Simulation summary

compound, symmetry, case, functional, remark, result, lab value
D022 Pt3V, "I4/mmm, No. 139", ε_biax = +2% in the (100) plane, r²SCAN, -, density of electronic states g(E) within roughly 0.2 eV on either side of the Fermi level 0.760 states/eV per atom; Fermi velocity averaged over the Fermi surface 4.015 10⁵ m/s; spin polarization near the Fermi level 42.28 %; largest atomic spin magnetic moment 1.349 μ_B; ΔE vs. the undeformed cell 11.80 meV/atom; half-trace of the in-plane stress tensor (compression negative) 6.103 GPa, "unstrained Pt3V (phase not stated): ordered moment 1 μB (for V, 1.7 K, atomically ordered)"
RhCo2Al3, P4/mmm, -, r²SCAN+rVV10, -, cell volume per atom 12 Å³ per atom, -
CuMnAu4, "P2/m, No. 10", -, BEEF-vdW, -, total magnetic moment per atom 0.7 μB/atom, -
In2AlAs3, P-3m1, -, rSCAN, doubtful, density of electronic states g(E) within roughly 0.2 eV on either side of the Fermi level 0.458 states/eV per atom, -
AgCd2Fe, "P4/mmm, No. 123", ε_biax = +2% in the (001) plane, PBEsol, -, density of electronic states g(E) within roughly 0.2 eV on either side of the Fermi level 0.580 states/eV per atom; Fermi velocity averaged over the Fermi surface 5.127 10⁵ m/s; spin polarization near the Fermi level -43.87 %; largest atomic spin magnetic moment 2.651 μ_B; ΔE vs. the undeformed cell 1.824 meV/atom; half-trace of the in-plane stress tensor (compression negative) 0.993 GPa, -
PdPtS4, "P21/c, No. 14", in the PtPdSe4 lattice, r²SCAN+rVV10, -, lowest zone-center optical phonon frequency (negative if imaginary) 11.40 cm⁻¹, -
AuPt5, "P4/mmm, No. 123", ε_biax = +2.4% in the (001) plane, LDA, -, density of electronic states g(E) within roughly 0.2 eV on either side of the Fermi level 1.403 states/eV per atom; half-trace of the in-plane stress tensor (compression negative) 2.863 GPa, -
ZnCdSeTe, "P3m1, No. 156", "biaxially strained by -4.5% in the (0001) plane, cell otherwise fixed", PET-MAD-S 1.6 (machine-learned potential), -, ΔE vs. the undeformed cell 41.42 meV/atom; half-trace of the in-plane stress tensor (compression negative) -5.673 GPa, -
RuCoMo2W, "Fmm2, No. 42", -, PBEsol+DMFT, -, largest paramagnetic-state d-shell local moment at long times 0.447 μ_B; largest instantaneous d-electron local moment 1.760 μ_B; quasiparticle mass enhancement 1.379, -
LuTaO4, I-4m2, -, LDA, -, cell volume per atom 14 Å³ per atom, LuTaO4 (P2/c): volume 11.92 Å³/atom (diffraction)
CdZnAg2Au4, "I4/mmm, No. 139", +1% uniaxial deformation along [110], PET-MAD-S 1.6 (machine-learned potential), -, ΔE vs. the undeformed cell 0.198 meV/atom; uniaxial normal stress (compression negative) 0.349 GPa, -
Ba2SrMg2As4, C2/m, -, PET-OMat-S (machine-learned potential), -, formation energy from the elements -1.0 eV atom⁻¹, -
ZnCdRbCsF6, "F-43m, No. 216", -, PBEsol, -, total (electronic + ionic) dielectric constant 9, -
SnTiHfO6, "P312, No. 149", at 3 GPa, HSE06, -, calculated energy band gap 3.7 eV, -
TaScMg2O6, "R3, No. 146", ε_biax = +0.75% in the (0001) plane, r²SCAN, -, lowest zone-center optical phonon frequency (negative if imaginary) 195.1 cm⁻¹; one-third of the trace of the high-frequency dielectric tensor 4.008; direction-averaged n(0) 2.002; ne − no -0.039, -
Au2RuOs3Sc6, "I4mm, No. 107", -, PBEsol, -, longitudinal acoustic velocity (polycrystalline average) 4.742 km s⁻¹; vt (polycrystal) 2.527 km s⁻¹; θD from elastic constants 327.9 K, -
SnGeSi2O8, "P2/m, No. 10", -, r²SCAN, -, cell volume per atom 9 Å³ per atom, -
LaPdAsF, P4/nmm, -, PET-MAD-S 1.6 (machine-learned potential), doubtful: it relaxed to a cell whose proportions differ from the given one's by over 8%, incompressibility 96 GPa, -
CdAl2S4 (cadmium thioaluminate), "I-4, No. 82", in the CdAl2Se4 lattice, PBEsol, -, total (electronic + ionic) dielectric constant 9, -
Al2GaAs3, "I-4m2, No. 119", +1% uniaxial deformation along [001], HSE06, -, calculated energy band gap 2.1 eV, -
AlGaNP, "R3m, No. 160", -, r²SCAN, -, lowest zone-center optical phonon frequency (negative if imaginary) 122.5 cm⁻¹, -
BeLiP, "P4/nmm, No. 129", +0.75% uniaxial deformation along [001], PBEsol, -, unit-cell parameter a 3.578 Å; c 5.997 Å; mass per unit volume 2.030 g/cm³; average nearest-neighbour interatomic distance 2.337 Å; minimum first-shell coordination distance d_min of P 2.218 Å; distance from P to its farthest first-shell neighbor 2.218 Å, "unstrained BeLiP (anti-PbFCl type, P4/nmm): a = 3.617, c = 6.032 Å, density 1.98 g/cm³"
AlZn2NaS4, "I-42m, No. 121", -, vdW-DF3-opt2, without LO-TO splitting, maximum zone-center phonon frequency (no LO-TO splitting) 437 cm⁻¹, -
AgCuAl4, R-3m, on the lattice of RuCuAl4, HSE12, -, density of electronic states g(E) within roughly 0.2 eV on either side of the Fermi level 0.226 states/eV per atom, -
Au3AgBa4Sb4, "C2, No. 5", -, PET-MAD-S 1.6 (machine-learned potential), -, GH 25.96 GPa; E_Hill 65.83 GPa; highest Γ-point phonon frequency of the simulation cell 154.4 cm⁻¹; BaAgSb–BaAuSb mixing energy (I41md endmembers as reference) 1.530 meV/atom; Poisson's ratio νH in the Hill approximation 0.268; longitudinal acoustic velocity (polycrystalline average) 3.283 km s⁻¹, -
Zr3S2Se4, "P-3m1, No. 164", -, r²SCAN+D3(BJ), -, cell volume per atom 25 Å³ per atom, -
SnZnSc2O6, "R3, No. 146", -1% uniaxial deformation along [0001], PBEsol, without LO-TO splitting, maximum zone-center phonon frequency (no LO-TO splitting) 634 cm⁻¹, -
ε-titanium monoxide, -, ε_biax = -2.4% in the (10-10) plane, PBEsol+DMFT, -, largest paramagnetic-state d-shell local moment at long times 0.023 μ_B; largest instantaneous d-electron local moment 1.483 μ_B; quasiparticle mass enhancement 1.200, -
AlTa2C MAX phase, -, ε_biax = -2% in the (11-20) plane, HSE06, -, calculated energy band gap 0.0 eV, "unstrained AlTa2C (211 MAX phase, P63/mmc): band gap 0 eV (a metal, no gap)"
Sc4Sb3Se, "Pm-3m, No. 221", -, PET-OMAD-S (machine-learned potential), -, incompressibility 73 GPa, -
Ga4AlAsBi4, R3m, -, PBEsol, -, density of electronic states g(E) within roughly 0.2 eV on either side of the Fermi level 0.098 states/eV per atom; GH 22.60 GPa; E_Hill 58.11 GPa; C11 78.33 GPa; C12 30.73 GPa; C13 25.64 GPa, -
SnTiS2Te2, "P3m1, No. 156", in the ZrSnS2Te2 lattice, r²SCAN+D3(BJ), -, average nearest-neighbour interatomic distance 2.659 Å; average distance from the Ti site to its 3 nearest neighbors 2.461 Å, -